Calculated properties

rhombohedral Cr₂Se₃, +2.4% (0001) biaxial strain, out-of-plane dimension fixed / r²SCAN / largest single-site spin moment (m_max): 3.272 μ_B [observed: unstrained Cr2Se3 (R-3): ordered moment = 2.6 μB (for Cr, 6.5 K, quoted from the magnetic structure study of Adachi et al.)]
rhombohedral VNbPbO₆ (R3) / PBE+U / E_f: -2.47 eV/atom
tetragonal LiInO (P4/mmm), biaxially strained by +1% in the (001) plane / GGA-PBEsol / cell volume per atom: 13.4 Å³ per atom
CuGe3SSe3 (R3m) / r²SCAN / theoretical band gap: 0.00 eV
monoclinic Nb₃Zr (P2/m) / GGA-PBEsol / density: 8.323 g cm⁻³ / average nearest-neighbor distance ⟨dNN⟩: 2.827 Å / unit-cell edge length a: 2.930 Å / unit-cell parameter b: 4.651 Å / cell parameter along the c axis: 5.519 Å / conventional unit cell angle β: 101.0 °
tetragonal Ir₂BaP₂ (I4/mmm) / revPBE / DOS within ~0.2 eV of EF: 0.503 states/eV per atom
BaSr2Sn3O9 (P4/mmm), on the lattice of BaSr2Ti3O9 / GGA-PBEsol / effective mass of electrons: 0.26 m0
cubic Al₂CO (F4̄3m) / PBE+D4 (remark: doubtful: it includes the strain energy of another functional's geometry) / E_f: -1.16 eV/atom